Computed values

According to r2SCAN+U, F3 Fe1 He1 (Pm-3m, #221) has a mean atomic volume of 11.5 Å3/atom.

According to r2SCAN+U, Zn3Fe3O8 (C2/m) has a mean atomic volume of 10.7 Å3/atom.

According to r2SCAN+U+rVV10, F5 Fe1 Zn1 (C2/c, #15) has a mean atomic volume of 12.2 Å3/atom.

According to HSE, O6 Pd1 Ra2 Te1 (Fm-3m, #225) has a mean atomic volume of 14.7 Å3/atom.

At the r2SCAN+U level, Fe3Si2O8 (C2/m) shows a mean atomic volume of 10.1 Å3/atom.

At the GGA-PBE level, NiAs-type nickel(II) telluride shows a mean atomic volume of 18.6 Å3/atom. When it is measured, the volume is 18.45 Å³/atom (diffraction).

According to r²SCAN, LaCu4Fe3O12 (Im-3) has a mean atomic volume of 10.0 Å3/atom.

According to GGA-PBE, V3Cr (Fm-3m) has a mean atomic volume of 12.9 Å3/atom.

At the GGA-PBE level, Ca1 Mg1 O8 Sc4 (F-43m, #216) shows a mean atomic volume of 12.9 Å3/atom.

At the r2SCAN+rVV10 level, Bi2 Eu3 S6 (C2/m, #12) shows a mean atomic volume of 27.3 Å3/atom.

At the GGA-PBE level, hexagonal lanthanum orthophosphate shows a mean atomic volume of 16.6 Å3/atom. In the lab, LaPO4 (P21/c) shows a volume of 12.79 Å³/atom (diffraction).

At the GGA-PBE level, HgCr₂O₄ (mercury chromite) (Fd-3m, #227) shows a mean atomic volume of 12.0 Å3/atom. In experiments on HgCr2O4 (Fd-3m), the volume is 11.53 Å³/atom (293 K, diffraction).

According to r²SCAN, Co2 Fe1 Pt1 (P4/mmm, #123) has a mean atomic volume of 12.4 Å3/atom.

According to GGA-PBE, Al2 Be1 C2 (P6₃mc, #186) has a mean atomic volume of 10.2 Å3/atom.

At the GGA-PBE level, ilmenite ferrous titanate (R-3, #148) shows a mean atomic volume of 10.5 Å3/atom. Experiment gives it a volume of 10.53 Å³/atom (diffraction).

According to r²SCAN, P1 Pt4 Rb1 (P4/mmm, #123) has a mean atomic volume of 21.5 Å3/atom.